Q: What does r²SCAN give for Sn (space group P6/mmm)?
A: The volume is 27.5 Å³ per atom.
As measured, Sn (I41/amd) has a volume of 27.06 Å³/atom (298 K, diffraction).

Task: estimate the GGA-PBEsol result for Ir6 Nb1 W1 (space group P-3m1) (SL with (m, n) = (2, 2)).
Answer: calculated band gap 0.00 eV

Q: What does MACE-MPA-0 (machine-learned potential) give for cubic CaGeO3 perovskite (space group Pm-3m)?
A: The volume is 10.9 Å³ per atom.
Measurements on CaGeO3 (Pnma) find a volume of 10.32 Å³/atom (diffraction).

Q: What does vdW-DF-cx give for wurtzite AlN (space group P63mc)?
A: The volume is 10.6 Å³ per atom.
Experiment gives it a volume of 10.43 Å³/atom (diffraction).

Q: What does TM give for Ag1 Au1 Hf1 Hg1 Li2 (space group Pm) (SL with (m, n) = (1, 1))?
A: The density of states within about 0.4 eV of the Fermi level is 0.419 states/eV per atom.

Q: What does HSE give for tetragonal Mo2B (space group I4/mcm)?
A: The density of states within about 0.4 eV of the Fermi level is 0.479 states/eV per atom.

Task: estimate the MACE-MPA-0 (machine-learned potential) result for Hf2 Ru1 Ta2 W1 (space group Pmm2) (SL with (m, n) = (2, 2)).
Answer: bulk modulus 200 GPa

Q: What does GGA-PBEsol give for ordered SnSbO2I0.5Cl0.5 (space group Amm2) (remark: doubtful: it relaxed to a cell whose proportions differ from the given one's by over 8%)?
A: The transverse speed of sound in a polycrystal is 2.063 km/s and the elastic Debye temperature is 254.9 K.

Q: What does r²SCAN give for Ag1 N2 P1 (space group I-42d)?
A: The electron effective mass is 0.48 electron masses.

Task: estimate the HISS result for C2 Nb1 V1 (space group Pmmn) (SL with (m, n) = (2, 2)).
Answer: volume 9.8 Å³ per atom

Task: estimate the PET-MAD-S 1.6 (machine-learned potential) result for Cd2 Hg1 Se2 Te1 (space group Imm2).
Answer: formation energy -0.55 eV per atom

Q: What does PET-OMAD-S (machine-learned potential) give for Au1 In1 (space group P6_3/mmc)?
A: The formation energy is -0.22 eV per atom.
When Au1 In1 (phase not stated) is measured, the formation enthalpy is -10.8 kcal/mol (298.15 K).

Q: What does PET-OMat-S (machine-learned potential) give for Cr4AlGa (space group P4/nmm) (2 + 2 superlattice)?
A: The volume is 12.7 Å³ per atom.

Task: estimate the r²SCAN result for Ge1 Ni2 Sr1 (space group Pmmn).
Answer: lattice constant a 4.087 Å, lattice constant b 6.599 Å, lattice constant c 5.654 Å, density 6.046 g/cm³, mean distance to the nearest neighbour 2.534 Å and mean distance from Ge to its 6 nearest neighbours 2.386 Å

Q: What does GGA-PBEsol give for Fr2 H2 Pt1 (space group I4/mmm)?
A: The volume is 25.9 Å³ per atom.

Q: What does GGA-PBEsol give for ordered Na0.5Li0.5BC (space group P-6m2) (SL with (m, n) = (4, 4))?
A: The electron effective mass is 0.34 electron masses.

Q: What does r²SCAN give for As1 Mg1 P1 (space group I2_12_12_1) (SL with (m, n) = (1, 1))?
A: The volume is 22.7 Å³ per atom.

Task: estimate the r²SCAN result for Li1 O2 Ta1 (space group P6_3/mmc) (remark: doubtful).
Answer: electron effective mass 1.63 electron masses

Task: estimate the GGA-PBEsol result for Cu3 Ni3 Rh2 (space group Pmmm) (SL with (m, n) = (1, 1)).
Answer: formation energy 0.08 eV per atom

Q: What does r²SCAN give for Cr1 Ga1 Ru2 Zn1 (space group Pmmn) (SL with (m, n) = (2, 2))?
A: The magnetic moment is 0.27 μB per atom.

Task: estimate the RPA@r2SCAN result for B2 RuAl.
Answer: formation energy -0.65 eV per atom
Experiment gives RuAl (Pm-3m) a formation enthalpy of -120 kJ/mol.

Task: estimate the HSE result for As1 Ba2 Cu1 (space group Fm-3m).
Answer: calculated band gap 0.66 eV

Task: estimate the GGA-PBEsol result for V5Pd (space group P4/mmm) (remark: doubtful: two programs disagree under PBEsol).
Answer: refractive index at 589 nm 2.929, extinction coefficient at 589 nm 3.418 and extinction coefficient at 193 nm 2.183

Q: What does r²SCAN give for Fe1 Ge2 Ni1 (space group P6/mmm) (SL with (m, n) = (1, 1)) (remark: doubtful)?
A: The formation energy is -0.10 eV per atom.